Simulation summary

Task: estimate the PET-OMAD-S (machine-learned potential) result for ZnS (space group P6_3mc, No. 186) (-0.8% (11-20) biaxial strain).
Answer: volume 19.0 Å³/atom
In the lab, unstrained ZnS (16-layer polytype, P63mc) shows a volume of 19.78 Å³/atom (diffraction).